{"compound": "NaLiV2Se4", "space_group": "P2/m", "system": "-0.75% uniaxial strain along [001]", "method": "PBEsol", "magnetic moment [Bohr magnetons per atom]": 0.5}
{"compound": "ZrGeTe", "space_group": "P4/nmm", "system": "+1.2% uniaxial strain along [001]", "method": "PBE+D3(BJ)", "⟨ε_⊥⟩ [%]": -0.448}
{"compound": "SrZrCO", "space_group": "P3m1", "method": "PBEsol", "frequency of the lowest Γ-point optical mode (negative values denote imaginary frequencies) [cm-1]": 115.0}
{"compound": "ordered Hf0.125Ti0.875N", "space_group": "#10", "system": "(100) plane strained biaxially by -1%", "method": "PBEsol", "atomic volume [Å³/atom]": 9}
{"compound": "ferroelectric TaLiO3", "space_group": "#161", "system": "ε_[11-20] = +0.5%, uniaxial", "method": "CHGNet 0.3.0 (machine-learned potential)", "E_strained − E_unstrained [meV per atom]": 0.132, "uniaxial tensile stress (negative in compression) [GPa]": 0.745}
{"compound": "Pb2Pd", "space_group": "#140", "system": "(001) plane strained biaxially by +4.5%", "observed": "unstrained Pb2Pd (CuAl2 type, I4/mcm): a = 6.849, c = 5.833 Å (X-ray diffraction)", "method": "r²SCAN", "cell length a [Å]": 7.251, "lattice parameter c [Å]": 5.682, "calculated density [g/cm^3]": 11.58, "⟨d_NN⟩ [Å]": 2.990, "min. Pd–1NN distance [Å]": 2.841, "d_max from Pd to its first coordination shell [Å]": 3.064}
{"compound": "ordered CdS0.25Se0.5Te0.25", "space_group": "#156", "system": "(0001) plane strained biaxially by -1%", "method": "PBEsol", "frequency of the lowest Γ-point optical mode (negative values denote imaginary frequencies) [cm-1]": 19.90}
{"compound": "VMn3O8", "space_group": "Pmmm", "method": "PBE", "density of electronic states g(E) within roughly 0.4 eV on either side of the Fermi level [states/eV per atom]": 0.258, "electron spin polarization in an energy window around E_F [%]": 24.17, "highest spin magnetic moment among all atomic sites [μ_B]": 2.400}
{"compound": "ordered Sn0.1Si0.4Ge0.5", "space_group": "#160", "system": "(0001) plane strained biaxially by -1.5%", "method": "MACE-MPA-0 (machine-learned potential)", "E_strained − E_unstrained [meV per atom]": 4.540, "average in-plane stress (σ_xx + σ_yy)/2 (tensile > 0) [GPa]": -2.143}
{"compound": "ZnSrSeTe", "space_group": "#160", "method": "PBE", "atomic volume [Å³/atom]": 28}
{"compound": "Ba2ZrSnO6", "space_group": "P4/mmm", "system": "+1% uniaxial strain along [100], other dimensions held", "method": "PBEsol", "remark": "doubtful", "orientationally averaged effective hole mass (harmonic average) [m_0]": 1.326}
{"compound": "GeS", "system": "ultrathin sheet", "method": "r²SCAN", "EA [eV]": 3.3}
{"compound": "NbO2", "space_group": "I41/amd", "method": "r²SCAN", "density of electronic states g(E) within roughly 0.2 eV on either side of the Fermi level [states/eV per atom]": 0.222}
{"compound": "ScMg4RbAs4", "space_group": "#10", "system": "(001) plane strained biaxially by +1%", "method": "PBEsol", "calculated smallest valence-to-conduction band gap at the same k-point [eV]": 0.512}
{"compound": "2H-SiC", "space_group": "P63mc", "observed": "SiC (phase not stated): Debye temperature = 1200 K (298 K)", "method": "PBEsol", "Debye temperature derived from elastic moduli [K]": 1135}
{"compound": "Ni5LiO5F", "space_group": "#123", "method": "PBE+U", "cell length a [Å]": 2.962, "lattice parameter c [Å]": 12.67}
{"compound": "ordered SnZr0.5Ti0.5O3", "space_group": "#38", "method": "PBE", "calculated VBM–CBM gap [eV]": 2.1}
{"compound": "CaCdGeP2", "space_group": "P63mc", "method": "SevenNet-l3i5 (machine-learned potential)", "frequency of the lowest Γ-point optical mode (negative values denote imaginary frequencies) [cm-1]": 21.08}
{"compound": "FeLiP", "space_group": "#129", "system": "ε_[001] = +1.5%, uniaxial", "method": "PBEsol", "remark": "without LO-TO splitting", "top zone-centre optical mode [cm-1]": 423}
{"compound": "PdPtSi2", "space_group": "#31", "system": "+2.4% equibiaxial strain in (100), other strain components zero", "method": "PBEsol", "⟨d_NN⟩ [Å]": 2.453, "min. Si–1NN distance [Å]": 2.443, "d_max from Si to its first coordination shell [Å]": 2.889}
{"compound": "ε-FeSi", "observed": "band gap = 0.06 eV (electrical transport)", "method": "LDA", "remark": "doubtful: the gap is so narrow that the bands may be crossed or inverted", "calculated VBM–CBM gap [eV]": 0.1}
{"compound": "ordered In0.6Al0.4Sb", "space_group": "#119", "method": "PBEsol", "remark": "doubtful: the gap is so narrow that the bands may be inverted", "orientationally averaged effective hole mass (harmonic average) [m_0]": 0.053}
{"compound": "AgSnN", "space_group": "P63mc", "method": "PBE+D2", "remark": "doubtful: it includes the strain energy of another functional's geometry", "formation energy from the elements [eV/atom]": 0.3}
{"compound": "SnZn2CdO4", "space_group": "Pm", "method": "PBEsol", "calculated density [g/cm^3]": 6.443, "⟨d_NN⟩ [Å]": 2.025, "cell length a [Å]": 5.359, "cell length b [Å]": 3.337, "lattice parameter c [Å]": 6.195, "angle between the a and c axes of the conventional cell [deg]": 97.84}
{"compound": "Ga2InSc3N6", "space_group": "#12", "system": "53% unlike-species pairs, C2/m ordering", "method": "r²SCAN", "energy relative to the C2 ordering [meV per atom]": -1.067}
{"compound": "MnCl2", "system": "ultrathin sheet", "method": "MACE-MPA-0 (machine-learned potential)", "frequency of the lowest Γ-point optical mode (negative values denote imaginary frequencies) [cm-1]": 117.7}
{"compound": "ordered Sn0.5Ge0.5O2", "space_group": "#14", "system": "(001) plane strained biaxially by -1.6%", "method": "PET-MAD-S 1.6 (machine-learned potential)", "E_strained − E_unstrained [meV per atom]": 7.633, "average in-plane stress (σ_xx + σ_yy)/2 (tensile > 0) [GPa]": -8.035}
{"compound": "InScO2Se", "space_group": "#10", "system": "pressurized to 5 GPa", "method": "PET-OMAD-S (machine-learned potential)", "atomic volume [Å³/atom]": 16}
{"compound": "AlCsO2", "space_group": "#227", "observed": "volume = 16.60 Å³/atom (diffraction)", "method": "PET-OMat-S (machine-learned potential)", "atomic volume [Å³/atom]": 17}
{"compound": "Ti2ZrBa3O9", "space_group": "#65", "system": "ε_[100] = -3%, uniaxial", "method": "PBE", "E_strained − E_unstrained [meV per atom]": 10.42, "uniaxial tensile stress (negative in compression) [GPa]": -8.011}
{"compound": "Sn6O", "space_group": "#162", "method": "MACE-MPA-0 (machine-learned potential)", "remark": "doubtful: it includes the strain energy of another functional's geometry", "formation energy from the elements [eV/atom]": -0.2}
{"compound": "PdPtNi6", "space_group": "P4/mmm", "system": "+3.38% shear strain between [001] and [110]", "method": "PET-OMat-S (machine-learned potential)", "E_strained − E_unstrained [meV per atom]": 4.867, "σ_shear [GPa]": 3.836}